Simulation summary

Hf5InN6 (C2/m) was studied in DFT-LDA (remark: doubtful: it includes the strain energy of another functional's geometry), where its ΔH_f equals -1.9 eV atom⁻¹.
Within HSE06@PBE, GaAl4BN6 (Cm, monoclinic) (P = 6 GPa) is found to have a calculated band gap of 5.0 eV.
Ge4SSe3 (Pm, monoclinic) (uniaxially strained by +1% along [010]) was studied in rev-vdW-DF2 (remark: doubtful), where its directional harmonic mean hole mass ⟨1/m_h*⟩⁻¹ equals 0.504 mₑ.
Within DFT (PBEsol), K5CuSe3 (P-62m) is found to have an electron band mass of 0.24 mₑ.
Within hybrid DFT (HSE06), SnGe4SeTe4 (Cm, monoclinic) (biaxially strained by -3% in the (100) plane) is found to have a calculated minimum direct band gap of 0.799 eV.
Within DFT (PBEsol), Mg2CdZnO4 (P4/mmm, tetragonal) (P = 12 GPa) is found to have a lowest Γ-point phonon frequency excluding acoustic modes (imaginary reported as negative) of 111.6 cm⁻¹.
Within DFT (PBE), PbAl2HfO6 (Imm2, orthorhombic) (-3% equibiaxial strain in (010), other strain components zero) is found to have an average distance from each atom to its closest neighbor of 1.947 Å, a distance from oxygen to the closest atom in its first coordination shell of 1.853 Å and a maximum first-shell O–neighbour separation r_max of 2.115 Å.
WC-type NbN (P-6m2) (-0.8% biaxial strain in the (0001) plane) was studied in DFT (r2SCAN), where its density of states within about 0.2 eV of the Fermi energy equals 0.081 states/eV per atom, its strain energy equals 3.422 meV/atom and its direction-averaged in-plane stress σ_ip (positive for tension) equals -6.348 GPa.
A free-standing 2D crystal of titanium(III) oxychloride was studied in DFT (PBEsol), where its density of states within about 0.2 eV of the Fermi energy equals 0.485 states/eV per atom.
Li2Mg4PtNi (R-3m) was studied in PET-OMat-S (machine-learned potential) (remark: without LO-TO splitting), where its highest optical phonon frequency at Γ equals 368 cm⁻¹.
Within DFT (PBEsol), Si2CGe (I-42d, tetragonal) (biaxially strained by -1% in the (001) plane) is found to have a volume per atom of 15 Å3/atom.
InGaTe2 (P-6m2, hexagonal) was studied in PBE+D3(BJ), where its lowest Γ-point phonon frequency excluding acoustic modes (imaginary reported as negative) equals 20.06 cm⁻¹.
hawleyite (cadmium(II) sulfide) (uniaxially strained by -1% along [111]) was studied in hybrid DFT (HSE06), where its calculated minimum direct band gap equals 1.730 eV. Measurements on unstrained CdS (zincblende, F-43m) find a band gap of 2.4 eV (300 K, direct).
silicon carbide (P63/mmc, hexagonal) was studied in PBE+D3(BJ), where its density of states within about 0.2 eV of the Fermi energy equals 0.116 states/eV per atom.
Within PBE+D3(BJ), Si5C3 (R3m, rhombohedral) (P = 1 GPa) is found to have a lattice parameter a of 2.712 Å, a unit cell dimension c of 42.24 Å, a mass density of 3.268 g/cm3, an average distance from each atom to its closest neighbor of 1.877 Å, a distance from silicon to the closest atom in its first coordination shell of 1.761 Å and a maximum first-shell Si–neighbour separation r_max of 2.777 Å.
Sb4Se3S3 (Pmn21) (-2.4% biaxial strain in the (010) plane, other dimensions held) was studied in r²SCAN+D4 (remark: doubtful: the k-points may have missed a band edge, or a crossing of bands), where its calculated band gap equals 0.9 eV. Experiment gives Sb4Se3S3 (alloy, Pnma) a band gap of 1.33 eV (nanostructure, optical absorption).